Computed values

gamma-InSe (R3m), sheet, 2 layers
functional: PBE+D3(BJ)
E<sub>vac</sub> − E<sub>VBM</sub>: 5.6 eV

MoAl5 (P6322), (10-10) surface, 12.8 Å film
functional: r2SCAN
electronic DOS in a window of about ±0.2 eV centered on the Fermi energy: 0.319 states/eV per atom

ordered Mg<sub>0.2</sub>Cd<sub>0.6</sub>Zn<sub>0.2</sub>Te(11-20) surface (R3m), thickness t = 9.0 Å
functional: PBEsol
electron affinity: 3.7 eV

ordered In<sub>0.8</sub>Al<sub>0.2</sub>Sb (Cm), Pb incorporated on the In sublattice (PbIn) (site 1 of 4), 1 out of 12
functional: r2SCAN+rVV10
remark: doubtful: it includes the strain energy of another functional's geometry
substitution energy: 1.0 eV

ordered ZrSi<sub>0.5</sub>Ge<sub>0.5</sub> (Pmn2<sub>1</sub>)
functional: PBEsol
heat of formation: -1.0 eV per atom

CoNiCu4 (R-3m), neutral Ni-on-Co antisite, 24-atom cell
functional: PBEsol
electronic DOS in a window of about ±0.4 eV centered on the Fermi energy: 0.957 states/eV per atom
electron spin polarization in an energy window around E<sub>F</sub>: -37.18 %
total spin magnetic moment of the cell: 4.236 μ_B
maximum spin magnetic moment on a single atom: 1.410 μ_B

titanium nickel germanide TiNiGe (Pnma), (100) facet, thickness t = 12.2 Å
functional: PBEsol
vacuum work function: 3.0 eV

ReO3-type WO<sub>3</sub>, neutral O vacancy (VO), periodic cell with 32 atoms
functional: TPSS
remark: doubtful: the moment doesn't fit the electron count, so bands are partly filled on this k-mesh
total spin magnetic moment of the cell: 0.665 μ_B
maximum spin magnetic moment on a single atom: 0.143 μ_B

MnP-type CrP (Pnma)
functional: MACE-MPA-0 (machine-learned potential)
V/N: 12 Å3/atom
observed: volume 12.47 Å³/atom (diffraction)

Zr2TiSnO8 (I-4m2)
functional: SevenNet-0 (machine-learned potential)
V/N: 13 Å3/atom

GeSi5 (P3m1), (11-20) surface, 3.9 Å film, hydrogen-capped
functional: PBEsol
theoretical lowest direct band-gap energy E<sub>dir</sub>: 2.045 eV

ordered AlTe<sub>0.5</sub>Se<sub>0.5</sub>, nanosheet
functional: PBEsol+D3(BJ)
theoretical bandgap: 1.5 eV

tantalum molybdenum sulfide TaMoS<sub>4</sub> (Cm), nanosheet, 2-layer stack
functional: PBE+D3(BJ)
mean NN distance: 2.423 angstrom
thickness d from the bottommost to the topmost atom: 9.055 angstrom
avg. interlayer spacing: 5.915 angstrom

InGaPAs (R3m), (11-20) surface, 4.0 Å film
functional: WC
theoretical lowest direct band-gap energy E<sub>dir</sub>: 1.909 eV

hafnium zirconium tin oxide Hf<sub>3</sub>Zr<sub>2</sub>SnO<sub>2</sub> (C2)
functional: PBEsol
remark: doubtful: the cell and its end members may not have kept one structure
mixing enthalpy with respect to P321 Hf<sub>3</sub>Zr<sub>3</sub>O<sub>2</sub> and P321 Hf<sub>3</sub>Sn<sub>3</sub>O<sub>2</sub>: -10.80 meV/atom

Ge3Si5 (P3m1), neutral Si vacancy (site 4 of 5), 32-atom cell, Si-rich
functional: PBEsol
formation energy: 2.5 eV